Simulation summary

formula, space group, method, result, expt.
Al2Ni2Y, No. 139, r2SCAN, a-axis lattice constant 4.053 Å; length of lattice vector c 19.77 Å; density 5.323 g/cm3; mean NN distance 2.530 Å; separation of the closest pair of atoms 2.370 Å, -
AgSbTe2, C2/m, r2SCAN, volume 28 A^3/atom, "AgSbTe2 (P4/mmm): volume = 27.91 Å³/atom (293 K, diffraction)"